Formula & Space group & Case & Functional & Remark & Result & experiment \\
\hline
Al4TeSeS2 & - & sheet & PBE & doubtful & ionization energy 5.4 eV & - \\
rocksalt LiCl & No. 225 & +4.5% (110) biaxial strain & PBE+D4 & - & volume 18 Å³/atom & unstrained LiCl (Fm-3m): volume = 17.00 Å³/atom (diffraction) \\
Mo1 N3 W2 & No. 139 & pressure: 2 GPa & r2SCAN & - & lattice constant a 2.893 Å; lattice constant c 14.65 Å; density 13.69 g/cm³; mean distance to the nearest neighbour 2.119 Å; shortest distance from W to its first shell of neighbours 2.156 Å; longest distance from W to its first shell of neighbours 2.235 Å & - \\
Fe1 Mn2 Pd9 & No. 123 & - & PBE & - & formation energy -0.2 eV/atom & - \\
C54 TiSi2 & Fddd & -1.5% uniaxial strain along [001] & MACE-MPA-0 (machine-learned potential) & - & energy relative to the unstrained cell 3.375 meV/atom; uniaxial stress, positive in tension -5.184 GPa & - \\
Sb2 Te3 & - & ultrathin sheet, uniaxial strain ε$_{xx}$ = +0.8%, x ∥ shortest lattice vector & HSE06@PBE & - & ionization energy 5.2 eV & - \\
GeSe & - & sheet, on the lattice of GeS & optB88-vdW & doubtful: it relaxed to a cell whose proportions differ from the given one's by over 8% & ionization energy 4.5 eV & - \\
Pt3Pd & Cmmm & -0.5% uniaxial strain along [100] & PBEsol & - & longest distance from Pd to its first shell of neighbours 2.763 Å; mean transverse strain 0.185 % & - \\
Co1 Ni1 Si4 & No. 12 & -1.5% (010) biaxial strain & GFN1-xTB (tight binding) & - & volume 14 Å³/atom & - \\
C3 Hf1 V4 & No. 194 & pressure: 2.5 GPa & PBEsol & - & density of states within about 0.4 eV of the Fermi level 0.675 states/eV per atom & - \\
Ru3Si2 & P-6m2 & - & PBEsol & - & volume 14 Å³/atom & - \\
Hf1 Te2 & No. 164 & - & vdW-DF2 & without LO-TO splitting & highest zone-center phonon frequency 151 cm-1 & - \\
Zn5Ga & P-6m2 & -3% uniaxial strain along [1-100] & PET-MAD-S 1.6 (machine-learned potential) & - & energy relative to the unstrained cell 2.576 meV/atom; uniaxial stress, positive in tension -2.046 GPa & - \\
Hf2 Ni3 Si4 & No. 64 & - & r2SCAN & - & lattice constant a 5.147 Å; lattice constant b 13.57 Å; lattice constant c 6.822 Å; density 8.999 g/cm³; mean distance to the nearest neighbour 2.401 Å; shortest distance from Ni to its first shell of neighbours 2.273 Å & - \\
InSbOF5 & C2/m & - & PBEsol & - & lattice constant a 9.362 Å; lattice constant b 7.053 Å; lattice constant c 8.364 Å; density 4.580 g/cm³; mean distance to the nearest neighbour 1.982 Å; β of the conventional cell 114.1 ° & - \\
Ge2 Pb1 S3 & No. 71 & - & LDA & - & calculated band gap 0.0 eV & - \\